Calculated properties

AlTa2C3 (space group Cmcm) | PET-OMat-S (machine-learned potential) | volume: 11 Å3/atom
MgCd3S2Se2 (space group Cm), -3% biaxial strain in the (001) plane | PW91 | volume: 27 Å3/atom
BaSrZrTiO6 (space group Pmmm) | rigid-ion Morse (force field) | volume: 13 Å3/atom
Ca2CuO2Cl2 (space group I4/mmm) | PET-OMAD-S (machine-learned potential) | volume: 16 Å3/atom; vs measured: volume = 15.99 Å³/atom (diffraction)
cubic perovskite CsCdF3 (space group Pm-3m) | PET-MAD-S 1.6 (machine-learned potential) | volume: 18 Å3/atom
GaAlAs2 (space group P3m1) | PET-MAD-S 1.6 (machine-learned potential) | volume: 23 Å3/atom
Zr3Mn8Si (space group P3m1), +1.2% uniaxial strain along [0001] | GGA-PBEsol | volume: 13 Å3/atom
In2SbCl (space group Pmn21), +1% uniaxial strain along [010] | GGA-PBEsol | volume: 29 Å3/atom
AgThCuS3 (space group Cmcm) | GGA-PBEsol | volume: 20 Å3/atom
NaCl-type YS | GGA-PBEsol | volume: 20 Å3/atom; vs measured: volume = 20.65 Å³/atom (diffraction)
Zn2SSe (space group P3m1) | LDA | volume: 20 Å3/atom
PdSe (space group F-43m) | GGA-PBEsol | volume: 22 Å3/atom; vs measured: PdSe (P42/mbc): volume = 19.50 Å³/atom (153 K, diffraction)
rutile TiO2 (space group P42/mnm), -1.5% biaxial strain in the (001) plane | GGA-PBE | volume: 10 Å3/atom; vs measured: unstrained TiO2 (P42/mnm): volume = 10.40 Å³/atom (diffraction)
Fe6Ga2C (space group P4/mmm), -2.4% biaxial strain in the (100) plane | PET-OMat-S (machine-learned potential) | volume: 11 Å3/atom
ordered Sn0.25Ge0.125Si0.625 (space group Pm), +3% biaxial strain in the (100) plane | r²SCAN | volume: 25 Å3/atom
Mg6WSO12 (space group R-3) | PET-OMAD-S (machine-learned potential) | volume: 10 Å3/atom